First-principles data

| compound | space group | case | theory | remark | result | expt. |
|---|---|---|---|---|---|---|
| MgNi2Al2O7 | C2/c | - | PBE+U | - | lattice constant a 12.62 Å; lattice constant b 8.779 Å; lattice constant c 5.420 Å; β of the conventional cell 105.5 ° | - |
| indium(III) sulfide | - | freestanding sheet | TPSS | - | electron affinity 3.96 eV | - |
| cubic BaZrO3 | Pm-3m | +1.6% biaxial strain in the (110) plane | PBE | without LO-TO splitting | highest zone-center phonon 463 cm-1 | unstrained BaZrO3 (cubic perovskite, Pm-3m): highest zone-centre phonon 520 cm⁻¹ (ceramic, IR spectroscopy) |
| CsCl-type RuTi | - | - | SCAN | - | volume 14.3 Å³/atom | volume 14.42 Å³/atom (diffraction) |
| tantala | Pmm2, orthorhombic | +2% equibiaxial strain in (100) | PET-OMAD-S+D3(BJ) (machine-learned potential) | - | volume 12.7 Å³/atom | unstrained Ta2O5 (Pmmm): volume 12.73 Å³/atom (diffraction) |
| EuCdZnP2 | P3m1 | +3% biaxial strain in the (11-20) plane, other dimensions held | PW91 | doubtful | density of states within about 0.2 eV of the Fermi level 0.281 states/eV per atom; spin polarisation near the Fermi level 85.34 % | - |
| Ge<sub>2</sub>MoCrSe<sub>6</sub> | - | freestanding sheet | r2SCAN | not the ground state | magnetic moment 0.60 μB/atom | - |
| Na<sub>2</sub>MnF<sub>6</sub> | Fm-3m, cubic | - | rVV10+U | - | largest spin moment on one atom 2.894 μB | - |
| rock-salt SnSb | Fm-3m | - | optB86b-vdW | - | density of states within about 0.2 eV of the Fermi level 0.480 states/eV per atom; mean Fermi velocity 12.87 10⁵ m/s; shear modulus (Hill average) 26.36 GPa; Young's modulus (Hill average) 68.14 GPa; elastic constant C11 127.9 GPa; elastic constant C12 18.14 GPa | - |
| InAl2P3 | P3m1 | - | PBE | - | hole mass (harmonic mean over directions) 0.308 m_e | - |
| MgLaLuO<sub>4</sub> | I4mm, tetragonal | 1.5 GPa | PBEsol | - | lattice constant a 3.795 Å; lattice constant c 11.94 Å; density 7.769 g/cm³; mean distance to the nearest neighbour 2.041 Å; shortest distance from O to its first shell of neighbours 1.898 Å; longest distance from O to its first shell of neighbours 2.274 Å | - |
| WC-type tantalum carbide | P-6m2, hexagonal | - | PET-OMat-S (machine-learned potential) | - | formation energy -0.23 eV/atom | TaC (Fm-3m): formation enthalpy -34.3 kcal/mol (298 K) |